At the LDA level, LiH2N in P-421m shows an E_form of -0.71 eV/atom. Experiment gives LiH2N (I-4) a formation enthalpy of -179.5 kJ/mol (powder, 298.15 K, National Bureau of Standards selected thermochemical value). According to PET-OMAD-S (machine-learned potential), In5AlGa2N8 in #8 has a mean atomic volume of 13.7 Å3/atom. At the r2SCAN level, TiTaAgC in #160 shows a density of states within about 0.2 eV of the Fermi energy of 0.371 states/eV per atom, a Fermi velocity averaged over the Fermi surface of 2.435 10⁵ m/s, a ħω_p (directional average) of 1.989 eV, a Drude plasma frequency for light polarized in the basal plane of 2.143 eV, a free-carrier plasma energy in the c direction of 1.637 eV and a ρ × λ (directional average) of 41.52 10⁻¹⁶ Ω m². At the r2SCAN+D3(BJ) level, TaWS3Te in #156 (+3% uniaxial strain along [1-100], other dimensions held) shows a softest optical mode frequency at q = 0 (negative if unstable) of 21.50 1/cm. At the HSE12 level, Pt2Pd2Zn in #71 shows a density of states within about 0.2 eV of the Fermi energy of 0.437 states/eV per atom. According to vdW-DF3-opt1, rhombohedral S in R-3 has a computed direct band gap of 1.829 eV. At the rVV10 level, GaSb3SeTe5 in #6 shows a mean atomic volume of 32.1 Å3/atom. At the vdW-DF-C09 level, Ge2LaNbO6 in #146 shows a computed direct band gap of 2.465 eV. At the r2SCAN level, In2AsN in P4/mmm (at 8 GPa) shows a mean atomic volume of 16.9 Å3/atom. At the PBEsol level, Ge4Sn in R3m shows a softest optical mode frequency at q = 0 (negative if unstable) of 35.64 1/cm. At the PET-OMat-S (machine-learned potential) level, Ga3AlPSb3 in Cm (+2% biaxial strain in the (010) plane) shows a mean atomic volume of 28.3 Å3/atom. At the SevenNet-0 (machine-learned potential) level, PtPdAg4 in Pmmm shows a mean atomic volume of 17.1 Å3/atom.